Calculated properties

PdK2S2 (Cmc21, #36)
functional: HSE06
computed smallest direct gap: 2.744 eV
harmonic mean of the directional hole effective masses: 1.443 mₑ

SnGe2SeTe2 (P3m1)
functional: r2SCAN50
remark: doubtful: the k-mesh, or the interpolation on it, may be too coarse
computed smallest direct gap: 1.803 eV

ZnSnO3 (Amm2), on the lattice of ZnGeO3
functional: HSE06
computed smallest direct gap: 2.230 eV
measured: unstrained ZnSnO3 (R-3): optical gap 3.7 eV (at an unstated temperature, by optical absorption)

GeIBr (Pmn21, #31)
functional: HSE06
computed smallest direct gap: 2.450 eV

InScLaN3 (P2/m, #10)
functional: HSE06
computed smallest direct gap: 1.685 eV

Zn2CdMgS4 (P-42m, #111)
functional: DD-r2SCANH
computed smallest direct gap: 3.813 eV

AuK2Cs3Sb2 (R-3m, #166)
functional: PBEsol+D3(BJ)
computed smallest direct gap: 1.314 eV

ZnHgCd2S4 (P-4m2, #115), with the lattice vectors of Cd2HgZnSe4
functional: PBEsol
computed smallest direct gap: 0.394 eV

MoN2 (P-6m2, #187)
functional: GLLB-SC
computed smallest direct gap: 1.724 eV

AlHCl (I4/mmm, #139), with the lattice vectors of InHCl
functional: HSE06
computed smallest direct gap: 3.295 eV

Al2In6P5As3 (Cm, #8)
functional: vdW-DF3-opt2
computed smallest direct gap: 0.500 eV

3R-CuYO2, +2% (11-20) biaxial strain
functional: DD-RSH-CAM+SOC
computed smallest direct gap: 5.180 eV

ordered AlAs0.5Sb0.5 (R3m, #160), +1% [11-20] uniaxial strain
functional: HSE06
computed smallest direct gap: 1.071 eV

SnSrRb2Te4 (I-42m, #121)
functional: HSE06
computed smallest direct gap: 2.017 eV

V2CaO6 (C2/m, #12)
functional: DD-RSH-CAM
computed smallest direct gap: 6.399 eV

SnCdPb3Te5 (R3m, #160)
functional: rev-vdW-DF2
computed smallest direct gap: 0.468 eV

rutile SnO2, shear strain of +2.4% between the [001] and [110] directions
functional: HSE06
computed smallest direct gap: 2.921 eV
strain energy E_s: 2.191 meV/atom
shear stress σ_s: 2.435 GPa
measured: unstrained SnO2 (P42/mnm): band gap 3.6 eV (bulk)

BiCa2Br (R-3m, #166), +2% strain along [0001], no Poisson relaxation
functional: HSE06
computed smallest direct gap: 1.134 eV
strain energy E_s: 1.368 meV/atom
axial stress under uniaxial loading (tensile positive): 0.651 GPa

InAl5N4P2 (R3)
functional: HSE06
computed smallest direct gap: 2.808 eV
harmonic mean of the directional hole effective masses: 0.726 mₑ

BeCsP (P-6m2, #187)
functional: r2SCAN0
computed smallest direct gap: 2.800 eV

γ-InSe, P = 4 GPa
functional: revM06
computed smallest direct gap: 2.663 eV
measured: InSe (rhombohedral, R3m) at ambient pressure: smallest direct gap 1.35 eV

AlSiP (P3m1), -4.5% biaxial strain in the (0001) plane
functional: PBEsol+D3(BJ)
computed smallest direct gap: 1.810 eV

MoSTe (R3m)
functional: HSE06+D3(BJ)
computed smallest direct gap: 1.874 eV

ZnHgCd2Se4 (Cm, #8), (001)-plane biaxial strain: +1.6%, cell clamped out of plane
functional: HSE06
computed smallest direct gap: 1.019 eV
strain energy E_s: 4.990 meV/atom
mean biaxial stress (tension positive): 1.754 GPa

Ga3AlS4F4 (P3m1, #156)
functional: rVV10
computed smallest direct gap: 3.126 eV

Sb2SO6 (C2/c)
functional: PBE0-1/3
computed smallest direct gap: 5.891 eV

Ga3Al3P4Bi2 (Pmm2, #25), with the lattice vectors of Ga3Al3P4Sb2
functional: DD-RSH-CAM
computed smallest direct gap: 0.807 eV

ordered ZnS0.25Se0.75 (P-43m, #215), P = 4 GPa
functional: TASK
computed smallest direct gap: 3.238 eV

LiZnAsO4 (I-4), on the lattice of LiZnPO4
functional: r2SCANh
computed smallest direct gap: 5.146 eV

SiSn (Cm), at 6 GPa
functional: HSE06
remark: doubtful
computed smallest direct gap: 0.428 eV

CdKSbBrF5 (P1, #1)
functional: HSE06
computed smallest direct gap: 5.096 eV

CoPS4 (C2/m, #12)
functional: HSEsol
computed smallest direct gap: 1.573 eV